Computed values

| compound | symmetry | system | functional | remark | result | experiment |
|---|---|---|---|---|---|---|
| Ti3Ru | Immm | - | LDA (VWN) | - | D(E) averaged from about 0.2 eV below to about 0.2 eV above E$_{F}$ 1.139 states/eV per atom; mean magnitude of the group velocity on the Fermi surface 2.636 10⁵ m/s | - |
| La$_{3}$Ga$_{2}$ | No. 139 | -3% equibiaxial strain in (001) | r²SCAN | - | average volume per atom 28 Å³ per atom | - |
| ordered Sn$_{0.5}$Ge$_{0.25}$Si$_{0.25}$ | No. 42 | -0.5% equibiaxial strain in (100) | PET-MAD-S 1.6 (machine-learned potential) | - | average volume per atom 29 Å³ per atom | - |
| layered LiCoO2 | - | +2.4% [1-100] uniaxial strain | PBEsol | - | average volume per atom 8 Å³ per atom | unstrained LiCoO2 (R-3m): volume = 8.06 Å³/atom (diffraction) |
| Ni$_{2}$PdS$_{4}$ | No. 65 | - | PBEsol | without LO-TO splitting | top zone-centre optical mode 323 cm⁻¹ | - |
| TiCoPtAl | I-4m2 | - | PET-OMat-S (machine-learned potential) | - | Hill-averaged shear modulus G$_{H}$ 66.10 GPa; aggregate Young's modulus Y (VRH) 176.7 GPa; elastic stiffness coefficient c$_{11}$ 217.5 GPa; elastic stiffness coefficient c$_{12}$ 147.9 GPa; elastic stiffness coefficient c$_{13}$ 159.5 GPa; elastic stiffness coefficient c$_{33}$ 262.9 GPa | - |
| Zr$_{2}$NbCo$_{6}$Sn$_{3}$ | No. 71 | - | PET-OMat-S (machine-learned potential) | - | average volume per atom 15 Å³ per atom | - |
| SrAg2S2 | P-3m1 | - | SevenNet-0 (machine-learned potential) | - | elastic stiffness coefficient c$_{44}$ 17.95 GPa; Poisson's ratio from the Hill-averaged bulk and shear moduli 0.347; longitudinal wave velocity of the polycrystalline aggregate 3.904 km s⁻¹; polycrystalline shear wave velocity 1.891 km s⁻¹; Debye temperature from elastic constants 223.1 K | - |
| Ba2Fe2Rh2SbAs3 | C2 | - | PBEsol+DMFT | - | maximum PM-phase persistent d-shell moment 0.592 μB; largest instantaneous d-electron local moment 1.920 μB; quasiparticle mass renormalization 1.422 | - |
| PtPb$_{2}$ | No. 225 | - | SOGGA | without LO-TO splitting | top zone-centre optical mode 107 cm⁻¹ | - |
| AgZnGaS$_{3}$ | No. 8 | - | PBEsol | - | average volume per atom 20 Å³ per atom | - |
| Pb$_{7}$S$_{5}$Se$_{2}$ | No. 166 | - | HSE06 | - | average volume per atom 27 Å³ per atom | - |
| Ta2Cu | I4/mmm | - | HSE06 | doubtful: the cell is unstable against strain in DFT | elastic stiffness coefficient c$_{11}$ 264.2 GPa; elastic stiffness coefficient c$_{12}$ 173.3 GPa; elastic stiffness coefficient c$_{13}$ 131.7 GPa; elastic stiffness coefficient c$_{33}$ 253.8 GPa; elastic stiffness coefficient c$_{44}$ 71.13 GPa | - |
| Sc$_{2}$RuPd | No. 123 | - | PBEsol | - | elastic stiffness coefficient c$_{33}$ 227.8 GPa; elastic stiffness coefficient c$_{44}$ 54.89 GPa; orientationally averaged unscreened plasma frequency 4.058 eV; unscreened plasma energy in the basal plane 3.609 eV; Drude plasma frequency for light polarized along c 4.833 eV; direction-averaged ρλ 20.13 10⁻¹⁶ Ω m² | - |
| HfPdAgCd | No. 216 | - | LDA | - | D(E) averaged from about 0.2 eV below to about 0.2 eV above E$_{F}$ 0.658 states/eV per atom; mean magnitude of the group velocity on the Fermi surface 4.628 10⁵ m/s | - |
| L12 Ni$_{3}$Fe | - | -1.2% equibiaxial strain in (001) | r²SCAN | - | D(E) averaged from about 0.2 eV below to about 0.2 eV above E$_{F}$ 0.587 states/eV per atom; mean magnitude of the group velocity on the Fermi surface 3.886 10⁵ m/s; spin polarization near the Fermi level -55.25 %; maximum local spin moment 3.200 μB; E(ε) − E(0) 2.998 meV atom⁻¹; average in-plane stress (tensile positive) -3.705 GPa | unstrained Ni3Fe (Pm-3m): ordered moment = 2.97 μB (for Fe, neutron diffraction) |